First-principles data

compound, space group, system, theory, remark, result, measured
GaAlNAs, P3m1, "neutral vacant Ga site, 36-atom host supercell, chemical potentials taken from the elemental phases", PET-OMat-S (machine-learned potential), -, defect formation energy -0.1 eV, -
YAl5N6, P2/m, -, DFT-PBE, -, calculated band gap 2.0 eV, -
Mn3Co2IrGe6, Cmmm, -, DFT (LDA), doubtful: it includes the strain energy of another functional's geometry, ΔE_mix vs. P6/mmm MnCoGe2 and P6/mmm MnIrGe2 -15.09 meV/atom, -
(110) CoTi surface, Pm-3m, slab thickness = 16.6 Å, DFT-PBEsol, -, spin polarization near the Fermi level 10.31 %; largest on-site spin moment 0.718 μB, -
Si2GeSn, R3m, "Ga-on-Sn substitution, 1/7 substitution", PET-OMAD-S (machine-learned potential), -, ΔE_sub -0.3 eV, -
In3AlAs4, R3m, "neutral In vacancy (site 2 of 3), 32-atom cell", DFT-PBE, -, average outward movement of the atoms coordinating the defect site -0.288 Å; largest displacement of a host atom 0.370 Å, -
(010) SnSi5 surface, Imm2, 17.8 Å film with H-terminated surfaces, DFT-PBEsol, -, IP 4.3 eV, -
zircon (ZrSiO4), -, "(110) slab, slab thickness = 7.0 Å", DFT-PBE, -, calculated band gap 4.1 eV, bulk ZrSiO4 (I41/amd): band gap = 7.1 eV (estimate from synchrotron-excited luminescence spectra)
RuRh3Al4, Im-3m, -, DFT-PBEsol, -, formation energy -1.0 eV atom⁻¹, -
Al5PAs3Sb, Cm, -, PET-OMAD-S (machine-learned potential), -, K0 66 GPa, -
(010) CdZnO2 surface, Pmc21, slab thickness = 12.0 Å, DFT (LDA), doubtful: it includes the strain energy of another functional's geometry, surface energy 1.1 J/m2, -
NiSi (nickel monosilicide), -, "thin (100)-oriented layer, thickness: approx. 8 Å", DFT-PBEsol, -, vacuum work function 4.9 eV, -
(100) tetragonal zirconium dioxide surface, -, slab thickness = 10.7 Å, DFT-PBEsol, -, IP 5.8 eV, -
CdAs2 (cadmium diarsenide), I4122, "neutral Cd antisite on the As site, 24-atom host supercell", DFT-r2SCAN, -, average outward movement of the atoms coordinating the defect site 0.264 Å; largest displacement of a host atom 0.346 Å, -
(010) Ti2IrCo2Al surface, Amm2, slab thickness = 3.8 Å, DFT-PBEsol, -, density of states N(E) averaged over approximately EF ± 0.2 eV 0.732 states/eV per atom, -
MoN (molybdenum mononitride), P63/mmc, "Sn-on-Mo substitution (site 1 of 2), 1/16 substitution", DFT-PBE, -, density of states N(E) averaged over approximately EF ± 0.4 eV 0.402 states/eV per atom, -